Compound & Symmetry & Case & Method & Remark & Result & measured \\
\hline
orthorhombic SrRhO3 & Imma, orthorhombic & - & PBEsol+DMFT & - & maximum dynamically screened moment of a d shell in the paramagnetic state 0.503 Bohr magnetons; maximum equal-time d-shell moment 1.405 Bohr magnetons; effective mass enhancement 1.520 & - \\
orthorhombic Ta6AgAu3 & Amm2, orthorhombic & - & r2SCAN+SOC & - & cell volume per atom 17.5 Å3/atom & - \\
TlAuI2 & C2/m & +1% uniaxial strain along [001] & r2SCAN & - & cell volume per atom 42.2 Å3/atom & - \\
tetragonal KCsLi2S2 & P4mm, tetragonal & - & AM05 & - & cell volume per atom 24.6 Å3/atom & - \\
monoclinic K2Li2ThO4 & C2/m, monoclinic & - & M08-SO & - & computed electronic band gap 6.61 eV & - \\
KTaO3 & Pm-3m & - & PBEsol & - & average high-frequency dielectric constant 5.553; zero-frequency electronic refractive index (directional average) 2.356; double refraction (ne − no) 0.000 & electronic permittivity 4.592, refractive index 2.24 (cubic perovskite, single crystal, paraelectric phase) \\
LiScTe2 & P-3m1 & - & PET-OMAD-S (machine-learned potential) & without LO-TO splitting & highest phonon wavenumber at q = 0 (without LO–TO splitting) 314 1/cm & - \\
trigonal Ca2SF2 & P-3m1, trigonal & +1.5% shear strain between [0001] and [1-100] & vdW-DF2 & - & strain energy per atom 0.586 meV per atom; tangential stress 0.684 GPa & - \\
trigonal In3Al3P2Sb4 & P3m1, trigonal & at 6 GPa & r2SCAN & without LO-TO splitting & highest phonon wavenumber at q = 0 (without LO–TO splitting) 458 1/cm & - \\
rock-salt strontium oxide & Fm-3m, cubic & - & rigid-ion Morse (force field) & - & cell volume per atom 17.0 Å3/atom & volume 17.19 Å³/atom (298 K, diffraction) \\
FeCu2Al4 & I4/mmm & - & PBEsol & - & near-Fermi-level density of states (DOS, window half-width ≈ 0.2 eV) 0.468 states/eV per atom; shear modulus (VRH average) 75.37 GPa; Hill Young's modulus EH 189.4 GPa; second-order elastic constant C11 243.1 GPa; second-order elastic constant C12 49.86 GPa; second-order elastic constant C13 89.96 GPa & - \\
TaV2Ga & P4/mmm & - & PET-OMAD-S (machine-learned potential) & - & minimum optical phonon frequency ω_min at the Γ point (imaginary modes negative) 154.4 1/cm & - \\